Computed values

Task: estimate the PET-MAD-S 1.6 (machine-learned potential) result for the Hf-Pd-Cd-Zn compound HfPdCdZn [No. 47].
Answer: atomic volume 17.5 A^3/atom

Q: What does r2SCAN meta-GGA give for Pt₂Ni₂GeSi₃ [No. 6] (2/2 superlattice) (remark: doubtful: it includes the strain energy of another functional's geometry)?
A: The formation energy is -0.52 eV per atom.

Task: estimate the PET-OMAD-S (machine-learned potential) result for the Zr-Ti compound ZrTi [No. 187] (1/1 superlattice).
Answer: atomic volume 19.6 A^3/atom

Task: estimate the HSE06 hybrid DFT result for a sheet of WS2 (two layers, turned 180°, S over S).
Answer: calculated bandgap energy 2.12 eV

Task: estimate the DFT-LDA result for the hafnium titanium chromium nitride Hf₂TiCrN₄ [No. 164] (1/1 superlattice).
Answer: net magnetization 0.28 Bohr magnetons per atom

Q: What does MEAM (force field) give for the Fe-Co-Mn compound FeCo₂Mn [No. 123]?
A: The Voigt–Reuss–Hill shear modulus is 65.49 GPa, the E_Hill is 176.8 GPa, the elastic tensor component C11 is 250.7 GPa, the elastic tensor component C12 is 147.4 GPa, the elastic tensor component C13 is 182.9 GPa and the elastic tensor component C33 is 247.1 GPa.

Task: estimate the HSE06@PBE result for the strontium sulfide SrS₂ [No. 139].
Answer: calculated bandgap energy 2.63 eV
In the lab, SrS2 (C2/c) shows a band gap of 2.47 eV (nanostructure, diffuse reflectance).

Q: What does PBE+D3(BJ) give for a sheet of PtS2 (two layers, turned 180°, S over S)?
A: The E_vac − E_VBM is 6.03 eV.

Task: estimate the DFT-LDA result for Al₂AsP [No. 160].
Answer: calculated bandgap energy 1.24 eV

Q: What does DFT (PBE) give for the aluminum gallium nitride AlGaN₂ [No. 31] (4/4 superlattice)?
A: The theoretical density is 4.623 g/cm^3, the mean nearest-neighbour distance is 1.924 Å, the a-axis length is 3.163 Å, the b-axis lattice constant is 12.67 Å, the lattice constant c is 4.472 Å and the mean Al–neighbor distance (4 nearest neighbors) is 1.916 Å.

Task: estimate the AM05 result for the sodium gold oxide NaAuO [No. 67].
Answer: electron effective mass 0.83 mₑ

Q: What does CHGNet 0.3.0 (machine-learned potential) give for the magnesium zinc oxide MgZnO₂ [No. 156] (3/3 superlattice)?
A: The atomic volume is 12.4 A^3/atom.